{"compound": "C14 Mn2Sc", "space_group": "P6_3/mmc", "method": "LDA", "local spin moment on Mn [μ_B]": 0.00}
{"compound": "Ni5Pr", "space_group": "P6/mmm", "method": "rVV10", "length of lattice vector a [angstrom]": 5.017, "lattice constant c [angstrom]": 3.996, "measured": "a = 4.968, c = 3.973 Å (D2d)"}
{"compound": "calcium tetraborate", "space_group": "P2_1/c", "method": "rev-vdW-DF2", "enthalpy of formation [eV per atom]": -2.74, "measured": "formation enthalpy = -3360.3 kJ/mol, or -2.9023 eV/atom (single crystal, 298 K)"}
{"compound": "S3SnZr", "space_group": "Pnma", "method": "B3LYP", "remark": "it relaxed far from the starting structure", "computed band gap [eV]": 2.45, "measured": "band gap = 1.16 eV (powder, optical measurement)"}
{"compound": "monoclinic caesium dihydrogen phosphate", "space_group": "P2_1/m", "method": "r²SCANh, Reuss's bound, as under hydrostatic pressure", "bulk elastic modulus [GPa]": 22}
{"compound": "half-Heusler NiSbTi", "method": "AM05", "enthalpy of formation [eV per atom]": -0.52}
{"compound": "NbS2Cl2", "space_group": "C2/m", "system": "on the r2SCAN+rVV10 structure", "method": "r²SCANh", "computed band gap [eV]": 2.31, "measured": "band gap = 1.89 eV (single crystal, 298 K, indirect, optical absorption)"}
{"compound": "Mn2Mo3O8", "space_group": "P63mc", "method": "revPBE+D3", "remark": "D3 may have made this false", "enthalpy of formation [eV per atom]": -1.75}
{"compound": "CeOs4P12", "space_group": "Im-3", "method": "revTPSS", "length of lattice vector a [angstrom]": 8.048, "measured": "a = 8.075 Å (skutterudite)"}
{"compound": "rutile zinc(II) fluoride", "space_group": "P4_2/mnm", "method": "HSE06+D3", "remark": "the highest polar mode's", "ωTO(Γ) [cm-1]": 387}
{"compound": "filled skutterudite Fe4LaSb12", "method": "r²SCAN+D3", "local spin moment on Fe [μ_B]": 0.99}
{"compound": "rock-salt niobium(IV) carbide", "method": "MS2", "net spin moment [μB/atom]": 0.00}
{"compound": "Ca5(BO3)3F", "space_group": "Cm", "system": "on the r2SCAN structure", "method": "r²SCAN with independent particles and HSE06's gap, where absorption reaches 1 per μm", "computed optical gap [eV]": 6.98}
{"compound": "wurtzite indium mononitride", "space_group": "P6_3mc", "method": "B3LYP", "remark": "without LO-TO splitting", "maximum zone-center phonon frequency (no LO-TO splitting) [cm-1]": 568, "measured": "InN (F-43m): highest zone-centre phonon = 457 cm⁻¹ (film, Raman scattering)"}
{"compound": "antifluorite diberyllium carbide", "method": "PBE0", "enthalpy of formation [eV per atom]": -0.29, "measured": "formation enthalpy = -116.9 kJ/mol (298 K)"}
{"compound": "α-P4S3", "space_group": "Pnma", "method": "PBE0", "remark": "it relaxed far from the starting structure", "volume per atom [Å³ per atom]": 32.9, "measured": "volume = 24.29 Å³/atom (diffraction)"}
{"compound": "CsLaP4O12", "space_group": "P21", "method": "r²SCAN+D3", "enthalpy of formation [eV per atom]": -2.69}
{"compound": "monoclinic tungsten(IV) oxide", "method": "PBEsol", "volume per atom [Å³ per atom]": 11.0, "measured": "volume = 11.09 Å³/atom (diffraction)"}
{"compound": "orthophosphoric acid", "space_group": "P2_1/c", "method": "PET-OMat (a learned potential that was trained on PBE), at its own relaxed structure and not DFT's", "volume per atom [Å³ per atom]": 10.9, "measured": "volume = 9.80 Å³/atom (293 K, diffraction)"}
{"compound": "B2Co3Lu", "space_group": "P6/mmm", "method": "vdW-DF3-opt2", "volume per atom [Å³ per atom]": 10.5, "measured": "volume = 10.77 Å³/atom (diffraction)"}
{"compound": "CdI2-type manganese diiodide", "method": "revTPSS", "remark": "it relaxed far from the starting structure", "volume per atom [Å³ per atom]": 42.4}
{"compound": "cerous oxide", "space_group": "P-3m1", "method": "PBE", "enthalpy of formation [eV per atom]": -3.28, "measured": "formation enthalpy = -1802.9 kJ/mol (A-type, 298 K)"}
{"compound": "half-Heusler titanium nickel stannide", "method": "optB88-vdW", "isotropic modulus of rigidity [GPa]": 67.1, "Young's modulus (isotropic average) [GPa]": 171, "isotropic Poisson's ratio": 0.274, "stiffness matrix element C11 [GPa]": 220, "stiffness matrix element C12 [GPa]": 79.2, "stiffness matrix element C13 [GPa]": 79.2, "measured": "shear modulus = 67.5 GPa (half-Heusler, isotropic polycrystal, printed as c44, RUS), Young's modulus = 171.6 GPa, Poisson's ratio = 0.271 (half-Heusler, polycrystal, hot-pressed)"}
{"compound": "Ag2KS3Sb", "space_group": "P-1", "method": "vdW-DF3-opt2", "volume per atom [Å³ per atom]": 24.2, "measured": "volume = 24.70 Å³/atom (293 K, diffraction)"}